Simulation summary

| Compound | Symmetry | System | Functional | Remark | Result | expt. |
|---|---|---|---|---|---|---|
| CHf<sub>3</sub>N<sub>3</sub>Ta | Pm-3m | - | DFT (PBEsol) | - | compression modulus 292 GPa | - |
| As<sub>3</sub>In<sub>4</sub>Sb | R3m | - | HSEsol | - | average volume per atom 29.2 Å^3/atom | - |
| CoNi<sub>7</sub> | Fm-3m | - | DFT (PBEsol) | - | spin polarization near the Fermi level -80.22 %; G<sub>VRH</sub> 114.4 GPa; polycrystalline Young's modulus (Hill) 295.4 GPa; elastic stiffness coefficient c<sub>11</sub> 331.0 GPa; elastic stiffness coefficient c<sub>12</sub> 187.6 GPa; elastic stiffness coefficient c<sub>44</sub> 156.6 GPa | - |
| CsBrF2 | Pnnm | at 8 GPa | HSE06+BSE | - | ground-state direct-exciton binding energy 2.733 eV; optical gap (lowest bright exciton) 3.910 eV | - |
| CsF<sub>6</sub>Pb<sub>2</sub>Rb | Pm | - | TASK | doubtful | hole conductivity effective mass (directional harmonic mean) 1.480 m_0 | - |
| ZnGeO<sub>3</sub> (zinc metagermanate) | Amm2 | +0.8% uniaxial strain along [010] | PET-OMat-S+D3(BJ) (machine-learned potential) | - | strain energy 0.564 meV/atom; uniaxial normal stress (compression negative) 1.534 GPa | - |
| Al<sub>2</sub>AsInP<sub>2</sub> | P3m1 | - | r2SCAN meta-GGA | - | electron band mass 0.34 m_0 | - |
| NbPt<sub>3</sub> | P6<sub>3</sub>/mmc | - | HSE06 hybrid DFT | - | average volume per atom 15.5 Å^3/atom | NbPt3 (P21/m): volume = 15.35 Å³/atom (diffraction) |
| Tl2SnMg2Te4 | C2/m | - | HISS+SOC | - | calculated energy gap 1.01 eV | - |
| MnP-type vanadium(II) sulfide | - | +2.25% shear strain between [001] and [100] | DFT-LDA | - | calculated energy gap 0.00 eV | - |
| Al<sub>2</sub>GaN<sub>4</sub>Sc | Pmm2 | +2% biaxial strain in the (001) plane, other dimensions held | DD-RSH-CAM | - | calculated minimum direct energy gap 4.506 eV | - |
| Gd<sub>2</sub>O<sub>3</sub> (gadolinium(III) oxide) | R-3c | - | r2SCANh | - | net magnetic moment μ 2.80 Bohr magnetons per atom | - |
| Nb<sub>3</sub>Sc<sub>2</sub>Zn | P4/mmm | - | DFT-LDA | - | average volume per atom 17.6 Å^3/atom | - |
| Se<sub>3</sub>SiTl<sub>2</sub> | P-1 | -2.4% biaxial strain in the (001) plane, other dimensions held | HSE06 hybrid DFT | without LO-TO splitting | highest Γ-point phonon frequency 467 cm⁻¹ | - |
| AsIn<sub>4</sub>P<sub>3</sub> | Pm-3m | -2% uniaxial strain along [110] | PET-OMat-S (machine-learned potential) | - | average volume per atom 21.7 Å^3/atom | - |
| trigonal ordered Rb0.5K0.5ZnSb | #164 | - | M06-SX | - | calculated energy gap 1.18 eV | - |
| KRbTl2O2 | Cm | -0.8% biaxial strain in the (010) plane | PBEsol+D3 | - | average volume per atom 23.4 Å^3/atom | - |
| Mg2TaO3 | C2/m | - | optB88-vdW | - | calculated energy gap 0.00 eV | - |
| SSc<sub>2</sub> | P-3m1 | +2.4% uniaxial strain along [1-100] | r2SCAN meta-GGA | - | mean strain normal to the load axis -0.588 % | - |
| AuGaSeS | C2 | - | r2SCAN meta-GGA | - | hole conductivity effective mass (directional harmonic mean) 0.615 m_0; frequency of the highest optical mode at Γ in the computed cell 358.3 cm⁻¹; alloy formation enthalpy from the I-42m parent compounds AuGaSe<sub>2</sub> and AuGaS<sub>2</sub> -1.622 meV/atom | - |
| P<sub>2</sub>O<sub>3</sub> (diphosphorus trioxide) | R3m | - | r2SCAN+D3(BJ) | - | average volume per atom 16.6 Å^3/atom | P2O3 (P21/m): volume = 16.60 Å³/atom (diffraction) |
| HfNV<sub>2</sub> | P4/nmm | - | MN12-L | - | DOS within ~0.2 eV of E<sub>F</sub> 0.830 states/eV per atom | - |
| Ag<sub>3</sub>InSr<sub>2</sub> | Cm | at 1 GPa | DFT (PBEsol) | - | average volume per atom 25.0 Å^3/atom | - |
| BeSeTeZn | R3m | - | PBE0 | - | average volume per atom 22.6 Å^3/atom | - |